Computed values

SbSeCl (#156) by LDA => volume 26.2 Å³/atom
Cu2InGaO4 (#10) by r2SCAN => volume 12.3 Å³/atom
LaBiAl2O6 (#44), -1.5% uniaxial deformation along [100] by SevenNet-0 (machine-learned potential) => volume 11.2 Å³/atom
SnZnTe2 (#156) by r2SCAN+rVV10 => volume 33.2 Å³/atom
Ag3SO4F (#215), pressurized to 4 GPa by HSE06 => volume 13.6 Å³/atom
Cd5ZnSSe5 (R3), +0.5% biaxial strain in the (0001) plane by HSE06 => volume 27.5 Å³/atom
Sc6HfZrCu4 (#139) by HSE06 => volume 19.5 Å³/atom
PbCl4 (#121), pressurized to 1.5 GPa by PBEsol+D3(BJ) => volume 25.8 Å³/atom [experiment: PbCl4 (C2/c) at ambient pressure: volume 30.40 Å³/atom (150 K, diffraction)]
V3Mo5 (#123) by r2SCAN => volume 14.6 Å³/atom
Ba2HfZrO6 (#225), pressurized to 5 GPa by PBEsol => volume 14.1 Å³/atom
Mg2Zn2S3Te (#38) by PBE0+SOC => volume 23.6 Å³/atom
BaSiSe3 (#12) by AM05 => volume 28.9 Å³/atom
ScIr2In (#225) by TPSS => volume 16.6 Å³/atom
ceria (CeO2) (Fm-3m) by optB88-vdW => volume 13.9 Å³/atom [experiment: volume 13.18 Å³/atom (298 K, diffraction)]
LaYAg2 (Amm2) by GAM (remark: doubtful: it relaxed to a cell whose proportions differ from the given one's by over 8%) => volume 28.5 Å³/atom
SiGe (#4), -2% uniaxial deformation along [100] by Tersoff (force field) => volume 19.7 Å³/atom